Calculated properties

DFT-PBE run on ZrHf4N5 in Immm finished: E_form = -1.70 eV atom⁻¹
DFT-PBEsol run on AlGa3As3Sb in Cm finished: hole effective mass (harmonic mean over directions) = 0.080 m_0
DFT-PBE run on YGaLa2O6 in R-3 finished: hole effective mass (harmonic mean over directions) = 1.316 m_0
DFT-PBEsol run on Ni3Pt2MoSi6 in P4mm finished: V/N = 12.9 A^3/atom
DFT-PBEsol run on HgPb2Cl6 in I4/mmm finished: E_form = -0.84 eV atom⁻¹
DFT (LDA) run on rock-salt LiCl in Fm-3m, at 6 GPa finished: calculated Eg^dir = 6.957 eV; vs measured: LiCl (Fm-3m) at ambient pressure: band gap 9.5 eV (approximate, exciton absorption not clearly separated, optical absorption)
DFT-PBEsol run on Hf8C3N3 in C2/m, C2/m site ordering, fraction of unlike pairs = 67% finished: E_form = -1.30 eV atom⁻¹
PET-OMAD-S (machine-learned potential) run on NbZr2N3 in P-3m1 finished: V/N = 11.3 A^3/atom
RPBE run on antimony pentoxide (Sb2O5) in I4/mmm finished: V/N = 20.8 A^3/atom; vs measured: Sb2O5 (C2/c): volume 11.37 Å³/atom (diffraction)
PET-MAD-S 1.6 (machine-learned potential) run on Nb3Ta2N5 in Cm, (001) biaxial strain, ε = -2% finished: elastic strain energy = 18.33 meV atom⁻¹, mean biaxial stress (tension positive) = -13.78 GPa
DFT (LDA) run on CuAl in P4/mmm finished: D(E) averaged from about 0.2 eV below to about 0.2 eV above EF = 0.292 states/eV per atom, avg. Fermi velocity vF = 9.219 10⁵ m/s
MACE-MPA-0 (machine-learned potential) run on Cd8SSe7 in Pm, +3% shear strain between [100] and [010] finished: elastic strain energy = 1.004 meV atom⁻¹, stress in shear = 0.361 GPa
DFT-PBEsol run on Zr2HfBa3O9 in Cmmm, (001) biaxial strain, ε = +3% finished: effective mass of electrons = 0.50 m_0
DFT-PBEsol run on WNb6 in Fmmm, +1.2% uniaxial strain along [100] finished: V/N = 17.2 A^3/atom
PET-OMat-S (machine-learned potential) run on AgPtFe6 in P4/mmm (remark: doubtful: it relaxed to a cell whose proportions differ from the given one's by over 8%) finished: lowest zone-center optical phonon frequency (negative if imaginary) = 107.9 cm-1
DFT-PBEsol run on Cd2Rh in P4/mmm (remark: without LO-TO splitting) finished: highest phonon wavenumber at q = 0 (without LO–TO splitting) = 229 cm-1